Calculations on Zn6S3Se2Te [Cm] with HSE06 yield a calculated width of the largest electronic gap close to E_F of 1.986 eV and a calculated HOMO-LUMO energy gap ΔE_HL of 1.986 eV.
With PBEsol, we obtain for Li2MgZrSeS3 [Pm] an isotropic aggregate V_P of 5.357 km s⁻¹, a shear sound speed (polycrystalline) of 3.148 km s⁻¹ and a Debye temperature from elastic constants of 396.4 K.
Calculations on Se on the I site in orthorhombic ZrIBr₂ [Amm2, orthorhombic] (on 1 of 8 sublattice sites) with MS1 (remark: doubtful: it includes the strain energy of another functional's geometry) yield a substitution energy of -0.35 eV.
Calculations on tetragonal Ti₅Ru [P4/mmm, tetragonal] with r²SCAN yield an a of 3.047 Å, a unit-cell edge length c of 10.57 Å, a density ρ of 5.759 g/cm³, a mean nearest-neighbour distance of 2.746 Å and a smallest interatomic separation of 2.640 Å.
With r²SCAN, we obtain for a neutral Ni vacancy in Rh5PtNi2 [I4/mmm] (32-atom cell) an average outward displacement of the defect's nearest neighbors of -0.018 Å and a displacement d_max of the most displaced host atom of 0.021 Å.
Calculations on wurtzite zinc oxide with B1WC yield a mean atomic volume of 11.7 Å^3/atom. Experiment gives ZnO (P63mc) a volume of 11.80 Å³/atom (diffraction).
Calculations on the (010) facet of orthorhombic Ga₅PAs₃Sb [Imm2, orthorhombic] (slab thickness = 6.1 Å) with SCAN+rVV10 yield a CBM depth below vacuum of 4.81 eV.
With r2SCAN+SOC, we obtain for the (101) facet of tetragonal CaLa₄Au₅ [P4/mmm, tetragonal] (slab thickness = 10.8 Å) (remark: doubtful: it includes the strain energy of another functional's geometry) a surface energy σ of 1.03 J/m2.